Computed values

When ZrCo3B2 (P6/mmm, No. 191) (-1% strain applied along the [11-20] axis) is calculated with PET-OMAD-S (machine-learned potential), the lowest zone-center optical phonon frequency (negative if imaginary) is 136.4 1/cm. We ran PBE on BaPbP (P-6m2, No. 187) and found that its lowest zone-center optical phonon frequency (negative if imaginary) is 58.69 1/cm. When MgCdSn2O6 (R3, No. 146) (at a pressure of 16 GPa) is calculated with PBE, the lowest zone-center optical phonon frequency (negative if imaginary) is 123.3 1/cm, the orientationally averaged electronic relative permittivity εr,∞ is 4.218, the mean long-wavelength refractive index is 2.054 and the signed birefringence (nε − nω) is -0.099. When ZrTaC2 (P4/mmm, No. 123) is calculated with PBE, the lowest zone-center optical phonon frequency (negative if imaginary) is 190.6 1/cm. When FeSi-type OsSi (P213) is calculated with r2SCAN, the lowest zone-center optical phonon frequency (negative if imaginary) is 123.7 1/cm. We ran MACE-MPA-0 (machine-learned potential) on AuCoPtSn (F-43m, No. 216) and found that its lowest zone-center optical phonon frequency (negative if imaginary) is 60.56 1/cm. We ran PET-MAD-S 1.6 (machine-learned potential) on ScAlN2 (R-3m, No. 166) and found that its lowest zone-center optical phonon frequency (negative if imaginary) is 177.9 1/cm. We ran PBE on Pb3Zn3TeS2Se3 (P31m) and found that its lowest zone-center optical phonon frequency (negative if imaginary) is 27.08 1/cm. When GeSi7 (P-4m2, No. 115) (under biaxial strain of -1% in the (001) plane) is calculated with GFN1-xTB (tight binding), the lowest zone-center optical phonon frequency (negative if imaginary) is 87.19 1/cm. When AlGaB2P4 (P-42m, No. 111) is calculated with LDA, the lowest zone-center optical phonon frequency (negative if imaginary) is 151.6 1/cm. When Al4SbPAs2 (Pm, No. 6) (+0.75% strain applied along the [001] axis) is calculated with PET-MAD-S 1.6 (machine-learned potential), the lowest zone-center optical phonon frequency (negative if imaginary) is 59.27 1/cm. When SrCaSn2O6 (Imm2, No. 44) is calculated with PBE+U, the lowest zone-center optical phonon frequency (negative if imaginary) is -80.48 1/cm. We ran LDA on Mg4SiGe (R-3m) (remark: doubtful) and found that its lowest zone-center optical phonon frequency (negative if imaginary) is 92.73 1/cm. When K3IBr2 (P-3m1, No. 164) is calculated with PBE, the lowest zone-center optical phonon frequency (negative if imaginary) is 43.60 1/cm. We ran r²SCAN+D3(BJ) on SiCl3 (C2/m) (+6.75% shear strain between [010] and [100]) and found that its lowest zone-center optical phonon frequency (negative if imaginary) is 28.60 1/cm. We ran MACE-MPA-0 (machine-learned potential) on LuScAl2O6 (Fm-3m, No. 225) and found that its lowest zone-center optical phonon frequency (negative if imaginary) is -348.1 1/cm. When BAl2N3 (Immm, No. 71) is calculated with PBE, the lowest zone-center optical phonon frequency (negative if imaginary) is -714.2 1/cm. We ran PBEsol on a 2D sheet of ReSSe and found that its lowest zone-center optical phonon frequency (negative if imaginary) is 152.6 1/cm. We ran PBE+D3(BJ) on InP (under biaxial strain of +1.5% in the (001) plane) and found that its lowest zone-center optical phonon frequency (negative if imaginary) is 288.7 1/cm. When γ-GaSe (R3m) (+2% biaxial strain in the (0001) plane) is calculated with PBE+D3(BJ), the lowest zone-center optical phonon frequency (negative if imaginary) is 55.16 1/cm. We ran MACE-MPA-0 (machine-learned potential) on CaFe2Te4 (Imma, No. 74) (remark: doubtful: it relaxed to a cell whose proportions differ from the given one's by over 8%) and found that its lowest zone-center optical phonon frequency (negative if imaginary) is 37.47 1/cm. We ran r2SCAN on Sr2ZrTiO6 (I4/m, No. 87) (-0.5% strain applied along the [001] axis) and found that its lowest zone-center optical phonon frequency (negative if imaginary) is -47.01 1/cm, its orientationally averaged electronic relative permittivity εr,∞ is 4.837, its mean long-wavelength refractive index is 2.199 and its signed birefringence (nε − nω) is 0.018. We ran PET-OMat-S (machine-learned potential) on LuGaPAs (Pmm2, No. 25) (under biaxial strain of +1.6% in the (010) plane) and found that its lowest zone-center optical phonon frequency (negative if imaginary) is 60.06 1/cm. We ran PBE+D3(BJ) on RbOH (P21/m, No. 11) (remark: doubtful) and found that its lowest zone-center optical phonon frequency (negative if imaginary) is -286.8 1/cm. We ran PBE on MgScAlO4 (R3m) (+1.5% biaxial strain in the (0001) plane) and found that its lowest zone-center optical phonon frequency (negative if imaginary) is 140.3 1/cm, its orientationally averaged electronic relative permittivity εr,∞ is 3.678, its mean long-wavelength refractive index is 1.918 and its signed birefringence (nε − nω) is -0.121. In the lab, unstrained MgScAlO4 (R-3m) shows a refractive index of 1.7489 (at 1690 nm, along c, Mueller-matrix ellipsometry). When GeSi2 (Imma, No. 74) (at a pressure of 4.5 GPa) is calculated with LDA, the lowest zone-center optical phonon frequency (negative if imaginary) is 99.86 1/cm. When anatase (TiO2) (-2.4% strain applied along the [001] axis) is calculated with PBEsol, the lowest zone-center optical phonon frequency (negative if imaginary) is 128.1 1/cm. When Na2Zn (I4/mcm) is calculated with MACE-MPA-0 (machine-learned potential) (remark: doubtful: it relaxed to a cell whose proportions differ from the given one's by over 8%), the lowest zone-center optical phonon frequency (negative if imaginary) is 64.22 1/cm. We ran PBEsol on a 2D sheet of ScBiSe2Te and found that its lowest zone-center optical phonon frequency (negative if imaginary) is 45.12 1/cm. When RbYS2 (R-3m, No. 166) is calculated with r2SCAN, the lowest zone-center optical phonon frequency (negative if imaginary) is 78.07 1/cm. We ran PBEsol on a sheet of Sc2Se2Te (+3.6% biaxial strain in its plane) and found that its lowest zone-center optical phonon frequency (negative if imaginary) is 57.89 1/cm. We ran PBE+D3(BJ) on AuBiAsCl (R3m) and found that its lowest zone-center optical phonon frequency (negative if imaginary) is -40.79 1/cm.